Calculated properties

Compound & Space group & Case & lab value & Method & Remark & Result \\
\hline
berthierite (FeSb$_2$S$_4$) & Pnma & external pressure of 2 GPa & - & PBEsol & doubtful: the gap is so narrow that the bands may be crossed or inverted & calculated E$_g$^dir 0.353 eV \\
HfZrMo$_4$N$_6$ (hafnium zirconium molybdenum nitride) & R3 & (0001)-plane biaxial strain: +1.6% & - & PET-OMat-S (machine-learned potential) & - & strain energy E$_s$ 7.236 meV/atom; mean biaxial stress (tension positive) 6.543 GPa \\
CsCl-type LiPb & - & uniaxial strain ∥ [110]: -2.4% & - & PET-MAD-S 1.6 (machine-learned potential) & - & strain energy E$_s$ 1.209 meV/atom; tension-positive uniaxial stress -0.724 GPa \\
wurtzite SiGe & P6$_3$mc & uniaxial strain ∥ [1$\bar{1}$00]: +2% & Si0.5Ge0.5 (diamond-type random alloy, Fd-3m): highest zone-centre phonon 490 cm⁻¹ (film, 300 K, Raman scattering) & GFN1-xTB (tight binding) & without LO-TO splitting & highest Γ-point phonon frequency 328 1/cm \\
TaNb$_3$P$_4$ (tantalum niobium phosphide) & C2 & - & - & PBEsol & - & heat of formation -1.09 eV per atom \\
InAl2P2As & Imm2 & - & - & PBE & doubtful & hole eff. mass (directional harmonic avg.) 0.541 mₑ \\
PdAu$_3$ intermetallic & I4/mmm & uniaxial strain ∥ [001]: -1.5% & - & EAM (force field) & - & strain energy E$_s$ 0.576 meV/atom; tension-positive uniaxial stress -0.733 GPa \\
GeS & - & 2D slab, strained +2.4% along both in-plane axes & - & PBE & doubtful: it relaxed to a cell whose proportions differ from the given one's by over 8% & E$_{vac}$ − E$_{CBM}$ 3.27 eV \\
AlGaO$_3$ (aluminum gallium oxide) & R3c & +1% strain along the [0001] axis, no transverse cell relaxation & - & PBEsol & doubtful & tension-positive uniaxial stress 3.992 GPa \\
InSc2N3 & Immm & on the lattice of YSc2N3 & - & PET-OMat-S (machine-learned potential) & - & bulk modulus K 146 GPa \\
SbNbCl8 & C2/m & at 1 GPa & - & PBE+D3(BJ) & - & longest Nb–neighbour distance in the first coordination sphere 2.530 Å; relative volume variation -5.586 % \\
MnCd$_2$S$_3$ (manganese cadmium sulfide) & I$\bar{4}$m2 & - & - & r2SCAN+rVV10 & - & CBM effective mass 0.26 mₑ \\
Bi$_2$PCl$_2$I & - & 2D slab & - & rev-vdW-DF2 & - & calculated bandgap energy 1.23 eV \\
In$_4$NPAs$_2$ & Pm & uniaxial strain ∥ [010]: +2.4% & - & PBEsol+D3 & - & volume 24.0 Å³ per atom \\
La$_2$ScAlO$_6$ (lanthanum scandium aluminum oxide) & I4/m & (001)-plane biaxial strain: +2% & - & PBE & - & CBM effective mass 0.74 mₑ \\
Hg5STe4 & R3m & - & - & Stillinger-Weber (force field) & - & Voigt–Reuss–Hill shear modulus 15.63 GPa; VRH Young's modulus 42.17 GPa; single-crystal elastic constant C11 69.89 GPa; single-crystal elastic constant C12 36.76 GPa; single-crystal elastic constant C13 33.34 GPa; single-crystal elastic constant C33 71.70 GPa \\
Ni & Im-3m & - & - & r²SCAN & doubtful: it includes the strain energy of another functional's geometry & total energy with respect to the face-centered cubic phase 119.2 meV/atom \\
4Hb-TaSe$_2$ & - & (0001)-plane biaxial strain: -3.6% & - & PBE & - & DOS within ~0.4 eV of E$_F$ 0.494 states/eV per atom \\
TaC & P63/mmc & at 10 GPa & - & optB86b-vdW & - & DOS at E$_F$ 0.315 states/eV per atom; Fermi velocity averaged over the Fermi surface 6.325 10⁵ m/s \\
FeAl2O4 & Fd-3m & - & a = 8.158 Å (cubic normal spinel, 300 K, powder X-ray diffraction), density 4.21 g/cm³ (spinel) & PBE & - & lattice parameter along the a axis 8.208 Å; theoretical density 4.176 g/cm3; mean distance to the closest neighbouring atom 1.944 Å; shortest Al–neighbor distance in the first coordination shell 1.937 Å; longest Al–neighbour distance in the first coordination sphere 1.937 Å \\
Zr4CN3 & R-3m & - & - & SevenNet-0 (machine-learned potential) & - & volume 12.5 Å³ per atom \\
HfTiVN$_3$ (hafnium titanium vanadium nitride) & P3m1 & (10$\bar{1}$0)-plane biaxial strain: +0.8% & - & MS2 & - & DOS within ~0.2 eV of E$_F$ 0.487 states/eV per atom \\
SrBaZr$_2$O$_6$ (strontium barium zirconium oxide) & Fm$\bar{3}$m & - & - & PBE & - & theoretical density 5.632 g/cm3; mean distance to the closest neighbouring atom 2.275 Å; lattice parameter along the a axis 8.404 Å; average distance from the Zr site to its 6 nearest neighbors 2.101 Å \\
BN & P$\bar{6}$m2 & input structure in space group P$\bar{6}$m2 & BN (F-43m): bulk modulus 377 GPa (synchrotron powder diffraction in a diamond anvil cell to 66 GPa) & r2SCAN+rVV10 & - & bulk modulus K 149 GPa \\